Calculated properties

Formula & Symmetry & System & experimental value & Theory & Remark & Result \\
\hline
USbTe & #129 & - & band gap 0 eV (a metal, no gap) & HSE & - & computed Eg 0.00 eV \\
ScAu8Ag2 & #12 & (100) surface, t_film = 21.4 Å & - & GGA-PBEsol & - & WF 4.50 eV \\
Sc3InHf2N6 & Pm & - & - & r²SCAN & - & a 5.568 Å; lattice constant b 3.205 Å; c 7.858 Å \\
TiMoB4 & #191 & neutral molybdenum vacancy (VMo), calculated in a cell of 24 atoms & - & r2SCAN-L & - & N(E) within ~0.4 eV of EF 0.300 states/eV per atom \\
BaZnCl4 & Pbcn & - & - & r²SCAN & - & ΔHf -2.18 eV per atom \\
Sr2Pd3 & #15 & - & - & HSE & - & N(E) within ~0.4 eV of EF 0.216 states/eV per atom \\
InSe2 & #12 & 2D slab, thickness of 2 layers & - & rVV10 & - & IP 5.64 eV \\
Rb2TlInO4 & #10 & neutral rubidium vacancy (VRb) (site 2 of 2), calculated in a cell of 32 atoms & - & r²SCAN & - & total spin moment ms of the cell 0.998 μB; largest single-site spin moment (m_max) 0.081 μB \\
CaAu8Al4 & #12 & - & - & GGA-PBEsol & - & N(E) within ~0.4 eV of EF 0.307 states/eV per atom \\
Sr2Pt3AuSi4 & #115 & - & - & HSE & - & N(E) within ~0.4 eV of EF 0.348 states/eV per atom \\
SrMgCu2 & #194 & - & - & r2SCAN+SOC & - & N(E) within ~0.4 eV of EF 0.443 states/eV per atom \\
CaYLuO4 & #36 & - & - & vdW-DF-C09 & doubtful: it includes the strain energy of another functional's geometry & formation energy referenced to the Cmcm phases of CaLu2O4 and CaY2O4 1.022 meV per atom \\
Ba4SrCa3 & #123 & sodium-for-strontium substitution (NaSr), 1 of 4 replaced & - & r2SCAN+SOC & - & N(E) within ~0.4 eV of EF 1.502 states/eV per atom \\
Co7Cu & #44 & - & - & r²SCAN & - & a 2.470 Å; lattice constant b 16.19 Å; c 4.313 Å; density ρ 9.168 g/cm³; average distance from each atom to its closest neighbor 2.436 Å; closest atom–atom distance 2.422 Å \\
Al4P3As & Amm2 & neutral P vacancy (site 1 of 4), 32-atom cell, from the pure elements & - & GGA-PBEsol & doubtful & E_form 4.10 eV \\
CsNa2Ag3P2 & C2/m & - & - & GGA-PBEsol & - & mean atomic volume 23.9 Å3/atom \\
Hf6TeS & I222 & - & - & r²SCAN & - & mean nearest-neighbour (NN) distance of sulfur for a coordination number of 9 2.833 Å \\
Ba3Pt7Ga2 & C2/m & (100) surface, 9.2 Å film & - & SOGGA & doubtful: it includes the strain energy of another functional's geometry & surface formation energy 1.25 J/m^2 \\
TiV2WN2 & #44 & (010) surface, t_film = 6.3 Å & - & HSE & doubtful: it includes the strain energy of another functional's geometry & surface formation energy 2.16 J/m^2 \\
BaZrF6 & Cmme & - & - & LDA & - & computed Eg 6.55 eV \\
BeCu2I4 & #121 & (101) surface, t_film = 10.5 Å & - & r²SCAN & - & IP 5.43 eV \\
Rh5Al & P4/mmm & - & - & MS-PBEl & doubtful: it includes the strain energy of another functional's geometry & ΔHf -0.30 eV per atom \\
Ca3Mg3In8 & #12 & neutral antisite magnesium on the calcium sublattice (MgCa) (17-fold site), calculated in a cell of 28 atoms & - & GGA-PBEsol & - & N(E) within ~0.4 eV of EF 0.383 states/eV per atom \\
FrPbSb & #12 & bismuth-for-antimony substitution (BiSb), 1 of 12 replaced & - & GGA-PBEsol & - & substitution energy 0.13 eV \\